Simulation summary

formula  symmetry  functional  remark  result  measured
boron monoselenide  R3m, no. 160  HSE06 hybrid DFT  -  calculated least direct gap 3.96 eV; calculated band gap with spin-orbit coupling 2.56 eV  -
TaPaK2O6  Fm-3m  HSE06 hybrid DFT  -  calculated least direct gap 4.90 eV; calculated band gap with spin-orbit coupling 4.74 eV  -
Pr3RhTe4  Cc  HSE06 hybrid DFT  4f levels left out  calculated least direct gap 0.99 eV; calculated band gap with spin-orbit coupling 0.94 eV  -
YAu<sub>3</sub>Sc<sub>2</sub>O<sub>6</sub>  P6<sub>3</sub>/mcm, no. 193  HSE06 hybrid DFT  -  calculated least direct gap 3.19 eV; calculated band gap with spin-orbit coupling 2.93 eV; density 8.17 g/cm³; energy above competing phases 35 meV/atom  -
BaB2S  P4/mmm  HSE06 hybrid DFT  -  calculated least direct gap 0.89 eV  -
Al12O17  P63mc  HSE06 hybrid DFT  -  calculated least direct gap 4.21 eV  -
TlCu<sub>2</sub>PSe<sub>3</sub>  P2<sub>1</sub>3, no. 198  HSE06 hybrid DFT  -  calculated least direct gap 1.84 eV  -
Sr<sub>4</sub>InAs<sub>3</sub>Te  Pbam, no. 55  HSE06 hybrid DFT  -  calculated least direct gap 1.53 eV; calculated band gap with spin-orbit coupling 1.44 eV  -
MgMoN<sub>2</sub>  P6<sub>3</sub>/mmc, no. 194  HSE06 hybrid DFT  -  calculated least direct gap 2.38 eV  -
PtSnS<sub>4</sub>  P-3m1, no. 164  HSE06 hybrid DFT  -  calculated least direct gap 2.28 eV; calculated band gap with spin-orbit coupling 1.62 eV  -
ordered In<sub>1.5</sub>Al<sub>0.5</sub>N<sub>2</sub>HCl  P2<sub>1</sub>/m, no. 11  HSE06+D3  -  calculated least direct gap 1.71 eV; density 5.02 g/cm³  -
In<sub>4</sub>Ga<sub>8</sub>O<sub>15</sub>(AsO<sub>4</sub>)<sub>2</sub>  P321, no. 150  HSE06 hybrid DFT  -  calculated least direct gap 2.92 eV; calculated band gap with spin-orbit coupling 2.72 eV  -
forsterite (magnesium orthosilicate)  -  HSE06 hybrid DFT  -  calculated least direct gap 6.73 eV  band gap = 8.8 eV (forsterite)
Si2P3H  Cc  HSE06 hybrid DFT  -  calculated least direct gap 2.13 eV  -
Y<sub>3</sub>Si<sub>6</sub>N<sub>11</sub>  P4bm, no. 100  HSE06 hybrid DFT  -  calculated least direct gap 4.33 eV; calculated band gap with spin-orbit coupling 4.30 eV  -
Li3As4O12  P-1  HSE06 hybrid DFT  -  calculated least direct gap 2.04 eV; calculated band gap with spin-orbit coupling 1.96 eV  -
galena (PbS)  Fm-3m  HSE06 hybrid DFT  -  calculated least direct gap 0.80 eV; calculated band gap with spin-orbit coupling 0.30 eV  smallest direct gap = 0.41 eV (rocksalt, 300 K, direct), band gap = 0.41 eV (bulk)
NiTh<sub>2</sub>S<sub>4</sub>  P2<sub>1</sub>, no. 4  HSE06 hybrid DFT  -  calculated least direct gap 1.66 eV; calculated band gap with spin-orbit coupling 1.63 eV  -
Ca<sub>2</sub>LaMg<sub>2</sub>Ge<sub>2</sub>O<sub>8</sub>(AsO<sub>4</sub>)  I4<sub>1</sub>/acd, no. 142  PBE0  -  calculated least direct gap 5.77 eV; density 4.62 g/cm³; energy above competing phases 11 meV/atom  -
Li2CdAl4Te8  C2  HSE06 hybrid DFT  -  calculated least direct gap 2.42 eV; calculated band gap with spin-orbit coupling 2.19 eV  -
BiAs3O6  P-1  HSE06 hybrid DFT  -  calculated least direct gap 4.34 eV  -
MgTiN<sub>2</sub>  Fdd2, no. 43  r2SCAN meta-GGA  -  calculated least direct gap 0.90 eV  -
Sr<sub>2</sub>Be<sub>3</sub>Al<sub>2</sub>O<sub>8</sub>  Pmn2<sub>1</sub>, no. 31  HSE06 hybrid DFT  -  calculated least direct gap 5.73 eV  -
BaRu2O6  P-31m  HSE06 hybrid DFT  -  calculated least direct gap 2.27 eV  -
Ag<sub>2</sub>CuPS<sub>4</sub>  P-42m, no. 111  HSE06 hybrid DFT  -  calculated least direct gap 1.56 eV; density 4.45 g/cm³  -
phosphorus trioxide  P-1, no. 2  HSE06+D3  -  calculated least direct gap 1.82 eV; density 2.72 g/cm³; energy above competing phases 53 meV/atom  P2O3 (P21/m): density = 2130 kg/m³ (298 K)
SbO<sub>2</sub>(OH)  P-1, no. 2  HSE06 hybrid DFT  -  calculated least direct gap 3.72 eV  -
HgZnBiI  Pmma, no. 51  HSE06+D3  -  calculated least direct gap 1.01 eV; calculated band gap with spin-orbit coupling 0.73 eV; density 7.85 g/cm³; energy above competing phases 121 meV/atom  -
Li<sub>2</sub>HgSiTe<sub>2</sub>S<sub>2</sub>  C2, no. 5  HSE06 hybrid DFT  -  calculated least direct gap 2.02 eV; calculated band gap with spin-orbit coupling 1.89 eV  -
silicon arsenide  R3m, no. 160  HSE06+D3  -  calculated least direct gap 2.03 eV; calculated band gap with spin-orbit coupling 0.37 eV; density 4.00 g/cm³; energy above competing phases 22 meV/atom  SiAs (C2/m): band gap = 1.45 eV (powder, diffuse reflectance), density = 3.76 g/cm³
Mg2AlSiSe4  P-3m1  HSE06 hybrid DFT  -  calculated least direct gap 1.34 eV; calculated band gap with spin-orbit coupling 1.25 eV; density 3.74 g/cm³; energy above competing phases 33 meV/atom  -
promethium(III) iodide  P6<sub>3</sub>/mmc, no. 194  HSE06 hybrid DFT  4f levels left out  calculated least direct gap 2.68 eV; calculated band gap with spin-orbit coupling 2.61 eV  -